Task: estimate the PBE result for TaVMoSi6 in P2 (at 6 GPa).
Answer: lattice constant a 4.620 Å, lattice constant b 6.436 Å, lattice constant c 4.630 Å, density 6.880 g/cm³, mean distance to the nearest neighbour 2.497 Å and shortest distance from V to its first shell of neighbours 2.494 Å

Q: What does r²SCAN give for dyscrasite (Ag3Sb) in Pmm2 (uniaxial [100] strain of -0.8%)?
A: The longest distance from Sb to its first shell of neighbours is 3.164 Å and the mean transverse strain is 0.305 %.

Task: estimate the MACE-MPA-0 (machine-learned potential) result for PtPdGeSi in P21/m.
Answer: volume 15.8 Å³ per atom

Measurements on unstrained Ba2ScTaO6 (Fm-3m) find a band gap of 4.66 eV (powder, diffuse reflectance).
Task: estimate the r²SCAN result for Ba2ScTaO6 in P4/mmm (-1.2% biaxial strain parallel to (001)).
Answer: computed band gap 1.50 eV

Q: What does PBE+U give for GdCo4Al in P6/mmm?
A: The computed gap between filled and empty bands at the mesh's k-points, which can be wider than the band gap (0 if under 0.1 eV) is 0.00 eV.

Q: What does PW91 give for Cs2LiInI6 in P4/mmm (remark: doubtful: it includes the strain energy of another functional's geometry)?
A: The formation energy is -1.29 eV per atom.

Experiment gives unstrained CoFe (Pm-3m) a volume of 11.66 Å³/atom (diffraction).
Task: estimate the PBE result for CoFe in C2/m (uniaxial [010] strain of +3%).
Answer: volume 11.5 Å³ per atom

Q: What does PBEsol give for V2CrTa3C6 in C2/m (+1.6% biaxial strain in the (100) plane)?
A: The net magnetic moment is 0.12 μB per atom.

Q: What does r²SCAN give for Ni2GeSi in Pmc21?
A: The computed band gap is 0.00 eV.

Task: estimate the PBEsol result for AgCuO in Cmme (uniaxial [001] strain of +2%).
Answer: computed smallest direct gap 0.267 eV

Q: What does PBE give for HfPtS2Se2 in Imm2?
A: The density is 7.136 g/cm³, the mean distance to the nearest neighbour is 2.485 Å, the lattice constant a is 7.398 Å, the lattice constant b is 7.534 Å, the lattice constant c is 9.948 Å and the mean distance from the Hf site to its 6 nearest neighbours is 2.628 Å.

Task: estimate the PBEsol result for Li2HCl in R-3m.
Answer: lowest optical phonon at the zone centre (negative if imaginary) 219.4 cm⁻¹ and mean electronic relative permittivity 3.509

Task: estimate the PBE result for Hf3Ru3BiAs2 in P3 (+3% biaxial strain parallel to (0001)).
Answer: density of states within about 0.2 eV of the Fermi level 0.639 states/eV per atom

Q: What does LDA give for Cs2CaH2Cl2 in P4/mmm?
A: The computed smallest direct gap is 3.660 eV.

Task: estimate the r²SCAN result for KNb4O5F in P4/mmm.
Answer: computed band gap 0.00 eV

Task: estimate the PBEsol result for Si8C3Ge5 in Pm (at 8 GPa).
Answer: volume 15.9 Å³ per atom

Task: estimate the r²SCAN+D3(BJ) result for simple cubic arsenic (remark: doubtful).
Answer: density of states within about 0.2 eV of the Fermi level 0.374 states/eV per atom

Task: estimate the LAK result for Na2TiWO6 in P4/mmm.
Answer: density of states within about 0.2 eV of the Fermi level 0.064 states/eV per atom

Q: What does PBE give for GeSi4C4Sn in P3m1?
A: The density of states within about 0.2 eV of the Fermi level is 0.141 states/eV per atom.

Task: estimate the EAM (force field) result for W3Ag in Cmmm (at 4.5 GPa).
Answer: volume 16.3 Å³ per atom

Q: What does rigid-ion Morse (force field) give for Ba2TiSnO6 in Pmm2 (-1% biaxial strain parallel to (001)) (remark: doubtful)?
A: The volume is 13.3 Å³ per atom.

In the lab, Al0.5In0.5N (alloy, wurtzite, P63mc) shows an optical gap of 2.56 eV (film, sputtered on sapphire, degenerate n-type 10^20-10^21 cm-3, Burstein-Moss shifted).
Task: estimate the HSE06@PBE result for InAlN2 in I-42d.
Answer: computed band gap 2.36 eV

Task: estimate the PBEsol result for Li2TaVO6 in R-3.
Answer: density 5.809 g/cm³, mean distance to the nearest neighbour 1.898 Å, lattice constant a 5.020 Å, lattice constant c 13.43 Å and mean distance from the V site to its 6 nearest neighbours 1.865 Å

Task: estimate the PBEsol result for In2Ga2PAs3 in Pm (-2.4% biaxial strain parallel to (001)) (remark: doubtful: the gap is so narrow that the bands may be crossed or inverted).
Answer: computed band gap 0.08 eV

Q: What does rev-vdW-DF2 give for Hf4S5Te3 in Pm ([010] axis strained by +3%, remaining dimensions unchanged) (remark: doubtful)?
A: The density of states within about 0.4 eV of the Fermi level is 0.106 states/eV per atom.

Experimentally, unstrained NbO2 (I41/a) has a volume of 11.68 Å³/atom (diffraction).
Q: What does PBEsol give for NbO2 in I41/amd (+3% uniaxial strain along [001])?
A: The volume is 11.9 Å³ per atom.

Q: What does PBE give for NiCu2Al in F-43m?
A: The lattice constant a is 5.794 Å, the density is 7.266 g/cm³ and the mean distance to the nearest neighbour is 2.509 Å.

In the lab, CdS (phase not stated) shows a band gap of 2.4 eV (bulk macrocrystals).
Task: estimate the HSE06 result for B1 cadmium sulfide.
Answer: computed band gap 1.24 eV

Task: estimate the HSE06@PBE result for GeSi2 in Cm (uniaxial [100] strain of +1%).
Answer: computed band gap 0.92 eV

Task: estimate the r²SCAN result for CdMgSeTe in P4/mmm.
Answer: density of states within about 0.2 eV of the Fermi level 0.100 states/eV per atom

Q: What does PET-OMat-S+D3(BJ) (machine-learned potential) give for Ga5Al3As2Sb6 in Pm?
A: The volume is 27.4 Å³ per atom.

Task: estimate the PBE result for YScTa2O8 in P2 (remark: doubtful).
Answer: mean electron effective mass 1.82 electron masses